Computed values

Crystal & Symmetry & System & expt. & Method & Ionization potential [eV] \\
\hline
Pb$_2$TeS (11$\bar{2}$0) & R$\bar{3}$m & film thickness 8.9 Å & - & r²SCAN & 4.96 \\
wurtzite-derived ZnSiN$_2$ (100) & - & film thickness 10.5 Å & - & HSE06@PBE & 6.55 \\
Sn$_3$TiS$_7$Se & - & neutral Se on the S site (site 3 of 5) in a sheet, 36 atoms/cell & - & GGA-PBE & 6.41 \\
SrBaF$_2$I$_2$ (010) & P2$_1$/m & film thickness 6.8 Å & - & GGA-PBE & 5.57 \\
orthorhombic SnSe & Pnma & ultrathin sheet, N = 4 layers & SnSe (orthorhombic (GeS-type, Pnma)): ionisation energy 4.92 eV ((100) face, XPS secondary cut-off) & DFT-LDA & 4.62 \\
Pb$_3$S$_2$Se (010) & Immm & film thickness 6.0 Å & - & HSEsol & 4.81 \\
B$_2$NP (11$\bar{2}$0) & R3m & film thickness 8.7 Å & - & GGA-PBEsol & 4.81 \\
In$_3$P$_2$As (11$\bar{2}$0) & P3m1 & film thickness 8.5 Å & - & HSE06@PBE & 5.50 \\